{"formula": "BaCaHgBi2", "sg": "Cmc21", "case": "(010) surface, 9.3 Å film", "xc": "GGA-PBEsol", "remark": "doubtful: the gap is so narrow that the bands may be crossed or inverted", "calculated Eg^dir [eV]": 0.066}
{"formula": "MgCd3Zn2S6", "sg": "P31m", "case": "(10-10) surface, 6.0 Å film", "xc": "HSE12", "calculated Eg^dir [eV]": 3.810}
{"formula": "Pb5CdS6", "sg": "C2/m", "case": "(010) surface, d_slab = 18.5 Å", "xc": "HISS", "calculated Eg^dir [eV]": 1.378}
{"formula": "Cd2SnGeP4", "sg": "I-4", "case": "(100) surface, d_slab = 5.8 Å", "xc": "GGA-PBEsol", "calculated Eg^dir [eV]": 1.104}
{"formula": "K2HgSnSe4", "sg": "I-42m", "case": "(001) surface, d_slab = 10.4 Å", "xc": "HISS", "calculated Eg^dir [eV]": 0.862}
{"formula": "TaRuFeAl", "sg": "F-43m", "xc": "rMS-RPBEl", "calculated Eg^dir [eV]": 0.589}
{"formula": "lanthanum titanium trioxide", "sg": "C2/m", "case": "(001) surface, d_slab = 5.8 Å", "xc": "HSE", "calculated Eg^dir [eV]": 0.616, "observed": "bulk LaTiO3 (Pnma): band gap = 0.2 eV (300 K, optical conductivity)"}
{"formula": "YTaN2O", "sg": "Pmc21", "case": "(110) surface, 6.3 Å film", "xc": "HSEsol", "calculated Eg^dir [eV]": 3.242, "observed": "bulk YTaN2O (alloy, Pnma): band gap = 2.1 eV (diffuse reflectance)"}